DFT results

As measured, SiAs2 (Pbam) has a formation enthalpy of -11.1 kJ/mol (298 K, direct synthesis drop calorimetry).
Q: What does HSE06 hybrid DFT give for pyrite-type silicon diarsenide (Pa-3, No. 205)?
A: The formation enthalpy is 0.03 eV atom⁻¹.

Experimentally, GdIr2 (Fd-3m) has a formation enthalpy of -210 kJ/mol (powder, direct synthesis calorimetry).
Q: What does revPBE give for cubic Laves phase GdIr₂?
A: The formation enthalpy is -0.77 eV atom⁻¹.